When Bi2 Eu3 F4 S4 [#139] is calculated with r2SCAN+D3(BJ), the magnetization M is 1.58 μ_B/atom. In experiments on it, the saturation moment per atom is 1.291 μB (polycrystal, saturation value of a Brillouin fit to M(H) at 5 K). We ran PBE0-1/3 on a Zn substitutional on Cd in Cd1 Ge1 N2 [#122] (substituted fraction x = 1/10) and found that its calculated largest gap near EF is 3.552 eV and its calculated energy gap between occupied and unoccupied states is 3.552 eV. When the (10-10) surface of P1 Pd6 Sb2 [#189] (film thickness 6.0 Å) is calculated with DFT-r2SCAN, the specific surface energy is 0.82 J m-2. We ran DFT-HSE06 on Mo1 Se3 Ta1 Te1 [#25] (remark: doubtful: it includes the strain energy of another functional's geometry) and found that its formation energy from the elements is -0.69 eV per atom.